DFT results

BrCl₂Lu₃O₃ (Pmmn)
functional: PBE
mass density: 6.34 g/cm^3
decomposition energy ΔE_d (compound minus competing phases): 55 meV/atom
E_coh per atom: 5.82 eV/atom

Tl4CdTe3 (I4/mcm)
functional: r2SCAN+rVV10
net magnetization: 0.00 μ_B/atom

Br₂Cl₂LiLu (P2/c)
functional: r2SCAN+rVV10
calculated E_g: 4.34 eV

Lu2ThS4 (P2/m)
functional: r2SCAN
bulk modulus: 77 GPa

LaNi₂P₂ (I4/mmm)
functional: r2SCAN
formation energy per atom: -1.06 eV/atom

CrO₆SbSr₂ (R3̄)
functional: r2SCAN
remark: the magnetic order is undecided
largest atom-resolved magnetic moment: 2.41 Bohr magnetons
saturation magnetisation μ_0M_s: 0.00 T
E(lowest non-FM order) − E(FM): 0.0 meV per magnetic atom
experiment: CrO6SbSr2 (P-1): ordered moment = 2.368 μB (for Cr, 2 K, neutron powder diffraction)

O₁₃Pd₂Ta₄ (P1̄)
functional: r2SCAN
formation energy per atom: -2.25 eV/atom

BLiO₄Si (I4̄)
functional: HSE06
calculated E_g: 8.57 eV

ilmenite-type magnesium metastannate
functional: HSE06
calculated E_g: 4.51 eV
experiment: MgSnO3 (phase not stated): optical gap = 3.38 eV (film, direct allowed, spray-deposited from 1:1 Mg:Sn solution, annealed at 500 C, Tauc plot)

RuZr₄ (I4/m)
functional: r2SCAN
calculated E_g: 0.00 eV

Br₆Cs₂CuSb (Amm2)
functional: HSEsol
calculated smallest direct gap: 3.00 eV
mass density: 4.55 g/cm^3
decomposition energy ΔE_d (compound minus competing phases): 51 meV/atom

Ta2IrB6 (P-6m2)
functional: PBE
volume: 9.7 Å³/atom

CuI₂In (I4/mcm)
functional: r2SCAN+rVV10
net magnetization: 0.00 μ_B/atom

orthorhombic calcium hafnate
functional: HSE06
calculated E_g: 6.15 eV

AuCl₂CsI (I4/mmm)
functional: r2SCAN
mass density: 4.85 g/cm^3
decomposition energy ΔE_d (compound minus competing phases): 37 meV/atom

CuGeISe (P3m1)
functional: r2SCAN+rVV10
formation energy per atom: -0.17 eV/atom

LiN₃Sr₂Ti (P4/nmm)
functional: r2SCAN
volume: 14.6 Å³/atom

Pt₃Rb₂Se₄ (Fmmm)
functional: PBEsol, quasi-harmonic to first order
α_L (directional mean, 300 K, PBEsol): 23.9 ppm/K
mode-averaged Grüneisen parameter at 300 K calculated with the PBEsol functional: 0.86
PBEsol temperature derivative of pressure at constant volume at 300 K: 1.27 MPa/K

Cs₂KP (P6₃/mmc)
functional: r2SCAN
ε_elec from r2SCAN: 6.60

LaNbO₄ (lanthanum niobate) (I4₁/amd)
functional: r2SCAN
formation energy per atom: -3.35 eV/atom

Cu3AuZn4 (Im-3m)
functional: r2SCAN
mass density: 10.06 g/cm^3
E_coh per atom: 2.73 eV/atom
D(E_F): 0.232 per eV per atom

perovskite thallium manganese fluoride
functional: r2SCAN+U
degree of spin polarisation of a current flowing in the best direction: 0.0 %
maximal altermagnetic spin-splitting energy: 0.00 eV
average altermagnetic (AM) splitting of opposite-spin bands: 0.000 eV

ClGeI (P3m1)
functional: HSE06
calculated smallest direct gap: 3.23 eV

H₁₀O₃Si₃ (P1)
functional: r2SCAN+D4
mass density: 1.31 g/cm^3
decomposition energy ΔE_d (compound minus competing phases): 145 meV/atom